Calculated properties

Within HSE12s, LaYSeP in R3m is found to have a volume per atom of 25.5 Å³ per atom.
Mg₂CdHgZn₂Te₆ in P2 (biaxial ε∥ = -1.2%, (001) plane) was studied in PBEsol, where its volume per atom equals 27.9 Å³ per atom.
Within r2SCAN+D3(BJ)-ATM, Rb₄I₃BrF₄ in Amm2 is found to have a volume per atom of 29.0 Å³ per atom.
Within HISS, ordered GaSb₀.₇₅P₀.₂₅ in P4̄3m (uniaxially strained by -3% along [111]) is found to have a volume per atom of 25.5 Å³ per atom.
Within LDA, BaPtZn in P6̄m2 is found to have a volume per atom of 24.3 Å³ per atom.
In₂AlBAs₄ in Amm2 (biaxial ε∥ = +0.75%, (001) plane) was studied in N12, where its volume per atom equals 22.7 Å³ per atom.
Ga2Al2As2PSb in P2 was studied in PBEsol, where its volume per atom equals 23.5 Å³ per atom.
Within WC, KSc₂BiO₆ in R3 (P = 8 GPa) is found to have a volume per atom of 12.6 Å³ per atom.
Within vdW-DF-cx, V₄Ta in R3̄m is found to have a volume per atom of 14.1 Å³ per atom.
Within HSE06, Ga3AlN3Sb in Cm (+2.4% biaxial strain in the (001) plane) is found to have a volume per atom of 14.7 Å³ per atom.
Ba₂Pd₂SiGe₅ in Amm2 was studied in PBEsol, where its volume per atom equals 20.8 Å³ per atom.
Within PET-OMat-S (machine-learned potential), ScNi₄Ag in F4̄3m is found to have a volume per atom of 13.2 Å³ per atom.
Within HSE06+D3(BJ), GaSbSeTe₂ in C2/m (remark: doubtful: it relaxed to a cell whose proportions differ from the given one's by over 8%) is found to have a volume per atom of 27.7 Å³ per atom.
ordered LaIn₀.₅Al₀.₅ in P4/mmm was studied in HSE06, where its volume per atom equals 29.2 Å³ per atom.
Within SG4, La₄NiAl₃ in Pmm2 is found to have a volume per atom of 26.4 Å³ per atom.
AlB2-type VB₂ (uniaxially strained by +1.5% along [0001]) was studied in MACE-MPA-0 (machine-learned potential), where its volume per atom equals 7.9 Å³ per atom. In experiments on unstrained VB2 (P6/mmm), the volume is 7.82 Å³/atom (diffraction).